At the LDA level, Rh<sub>2</sub>Al<sub>3</sub> (space group P-3m1) (lattice fixed to that of Pt<sub>2</sub>Al<sub>3</sub>) shows a N(E) within ~0.2 eV of E<sub>F</sub> of 0.591 states/eV per atom.

At the HSE06 level, cubic trivanadium silicide (ε_[111] = +1.6%, uniaxial) shows a N(E) within ~0.2 eV of E<sub>F</sub> of 1.096 states/eV per atom, a strain energy of 2.686 meV atom⁻¹ and a σ<sub>uniaxial</sub> (tensile > 0) of 2.865 GPa.

According to PBEsol, LaAu<sub>2</sub>Cd<sub>2</sub> (space group I4/mmm) has a N(E) within ~0.2 eV of E<sub>F</sub> of 0.513 states/eV per atom, a Drude plasma energy ħω_p averaged over directions of 5.676 eV, an ω<sub>p</sub> (basal plane) of 5.927 eV, a c-axis Drude plasma frequency of 5.138 eV, a direction-averaged ρλ of 11.73 10⁻¹⁶ Ω m² and an in-plane ρ<sub>0</sub> × λ (⊥ c) of 10.98 10⁻¹⁶ Ω m².

According to MS-B86bl, Hf<sub>3</sub>TiRh<sub>2</sub> (space group P4mm) has a N(E) within ~0.2 eV of E<sub>F</sub> of 0.667 states/eV per atom.

According to N12, LuTiGe (space group P4/nmm) has a N(E) within ~0.2 eV of E<sub>F</sub> of 0.931 states/eV per atom.

At the LDA level, TiNb2 (space group Cmmm) shows a N(E) within ~0.2 eV of E<sub>F</sub> of 1.648 states/eV per atom.

According to HSE06, Pt<sub>4</sub>NbW<sub>3</sub> (space group I4/mmm) (remark: doubtful) has a N(E) within ~0.2 eV of E<sub>F</sub> of 0.442 states/eV per atom.

According to rev-vdW-DF2, Y2HfC3 (space group I4/mmm) has a N(E) within ~0.2 eV of E<sub>F</sub> of 0.628 states/eV per atom.

At the optPBE-vdW level, LaNiGa (space group P-6m2) shows a N(E) within ~0.2 eV of E<sub>F</sub> of 0.821 states/eV per atom and a Fermi-surface average of v<sub>F</sub> of 4.022 10⁵ m/s.

According to HSEsol, SrAl<sub>2</sub>H<sub>2</sub> (space group P-3m1) (lattice fixed to that of SrGa<sub>2</sub>H<sub>2</sub>) has a N(E) within ~0.2 eV of E<sub>F</sub> of 0.047 states/eV per atom.

According to LAK, Sc<sub>3</sub>RuAg<sub>2</sub> (space group P4/mmm) has a N(E) within ~0.2 eV of E<sub>F</sub> of 0.615 states/eV per atom.

According to PBEsol, dinickel boride (Ni<sub>2</sub>B) (space group I4/mcm) (+1% isotropic strain within the (001) plane) has a N(E) within ~0.2 eV of E<sub>F</sub> of 0.637 states/eV per atom, a strain energy of 2.659 meV atom⁻¹ and an average in-plane stress (σ<sub>xx</sub> + σ<sub>yy</sub>)/2 (tensile > 0) of 4.810 GPa.

According to r2SCAN, Cu<sub>3</sub>Al (space group Imm2) has a N(E) within ~0.2 eV of E<sub>F</sub> of 0.279 states/eV per atom and a Fermi-surface average of v<sub>F</sub> of 9.256 10⁵ m/s.

At the PBEsol level, SnTe<sub>3</sub> (space group P4/mmm) (remark: doubtful: the k-mesh, or the interpolation on it, may be too coarse) shows a N(E) within ~0.2 eV of E<sub>F</sub> of 0.482 states/eV per atom and a Fermi-surface average of v<sub>F</sub> of 10.04 10⁵ m/s.

At the r2SCAN level, Sc<sub>2</sub>CuGa<sub>3</sub> (space group P3m1) (lattice fixed to that of Sc<sub>2</sub>AuGa<sub>3</sub>) shows a N(E) within ~0.2 eV of E<sub>F</sub> of 0.200 states/eV per atom, a Drude plasma energy ħω_p averaged over directions of 2.300 eV, an ω<sub>p</sub> (basal plane) of 2.599 eV, a c-axis Drude plasma frequency of 1.540 eV, a direction-averaged ρλ of 44.58 10⁻¹⁶ Ω m² and an in-plane ρ<sub>0</sub> × λ (⊥ c) of 35.43 10⁻¹⁶ Ω m².

At the MS-PBEl level, Mo<sub>2</sub>RhIr (space group Pmmm) (remark: doubtful) shows a N(E) within ~0.2 eV of E<sub>F</sub> of 0.468 states/eV per atom.

At the LDA level, Cu5InGe (space group P4/mmm) shows a N(E) within ~0.2 eV of E<sub>F</sub> of 0.338 states/eV per atom.

According to HSE06, HfFe<sub>4</sub>Pd (space group F-43m) has a N(E) within ~0.2 eV of E<sub>F</sub> of 0.456 states/eV per atom, a spin polarisation in the vicinity of the Fermi level of -26.63 % and a maximum local spin moment of 2.997 μ_B.

According to r2SCAN, HfZrMoRh (space group P4mm) (at a pressure of 6 GPa) has a N(E) within ~0.2 eV of E<sub>F</sub> of 0.773 states/eV per atom and a Fermi-surface average of v<sub>F</sub> of 3.511 10⁵ m/s.

According to HSE06, W<sub>2</sub>Nb<sub>3</sub>C<sub>5</sub> (space group P-6m2) has a N(E) within ~0.2 eV of E<sub>F</sub> of 0.433 states/eV per atom.

At the HSE12s level, RuO2 (space group P42/mnm) (+5.4% shear strain between [110] and [001]) shows a N(E) within ~0.2 eV of E<sub>F</sub> of 0.152 states/eV per atom.

According to vdW-DF3-opt2, LaScAs (space group P4/nmm) has a N(E) within ~0.2 eV of E<sub>F</sub> of 1.264 states/eV per atom.

At the PBEsol level, RhGe<sub>2</sub> (space group Fm-3m) (lattice fixed to that of RhSn<sub>2</sub>) shows a N(E) within ~0.2 eV of E<sub>F</sub> of 0.518 states/eV per atom and a Fermi-surface average of v<sub>F</sub> of 6.487 10⁵ m/s.

At the revTPSS level, fct CoPt (under uniaxial strain of +2% in the [001] direction, other dimensions fixed) shows a N(E) within ~0.2 eV of E<sub>F</sub> of 0.910 states/eV per atom, a Fermi-surface average of v<sub>F</sub> of 4.291 10⁵ m/s, a spin polarisation in the vicinity of the Fermi level of -58.40 %, a maximum local spin moment of 1.946 μ_B, a strain energy of 5.183 meV atom⁻¹ and a σ<sub>uniaxial</sub> (tensile > 0) of 6.441 GPa. In the lab, CoPt (P4/mmm) shows an ordered moment of 1.7 μB (for Co, on a powder).

At the BEEF-vdW level, Na<sub>3</sub>CdF<sub>6</sub> (space group R3) (remark: doubtful: the average over energy may be far from the value at the Fermi level itself, and can even change the other way) shows a N(E) within ~0.2 eV of E<sub>F</sub> of 1.161 states/eV per atom.

According to WC, Sr<sub>2</sub>CuO<sub>4</sub> (space group I4/mmm) (at a pressure of 16 GPa) has a N(E) within ~0.2 eV of E<sub>F</sub> of 0.344 states/eV per atom.

At the HSE06+D3(BJ) level, Nb2S (space group P4/nmm) (+3% uniaxial strain along [110], other dimensions held) shows a N(E) within ~0.2 eV of E<sub>F</sub> of 0.482 states/eV per atom, a strain energy of 17.05 meV atom⁻¹ and a σ<sub>uniaxial</sub> (tensile > 0) of 10.88 GPa.

At the LAK level, MoSi (space group Pm-3m) shows a N(E) within ~0.2 eV of E<sub>F</sub> of 1.114 states/eV per atom and a Fermi-surface average of v<sub>F</sub> of 4.641 10⁵ m/s.

According to vdW-DF, Mo<sub>2</sub>PtNi (space group Pmmm) has a N(E) within ~0.2 eV of E<sub>F</sub> of 0.978 states/eV per atom and a Fermi-surface average of v<sub>F</sub> of 3.251 10⁵ m/s.

According to r2SCAN+SOC, TiIrCo2 (space group P4/mmm) has a N(E) within ~0.2 eV of E<sub>F</sub> of 0.924 states/eV per atom.

At the rVV10 level, TaV<sub>2</sub>S<sub>5</sub>Se (space group P3m1) shows a N(E) within ~0.2 eV of E<sub>F</sub> of 0.560 states/eV per atom, a spin polarisation in the vicinity of the Fermi level of -34.82 %, a VRH shear modulus G of 27.74 GPa, a VRH Young's modulus of 70.27 GPa, a second-order elastic constant C<sub>11</sub> of 168.0 GPa and a second-order elastic constant C<sub>12</sub> of 54.53 GPa.

At the HSE06 level, LaAg<sub>4</sub> (space group I4/mmm) shows a N(E) within ~0.2 eV of E<sub>F</sub> of 0.394 states/eV per atom.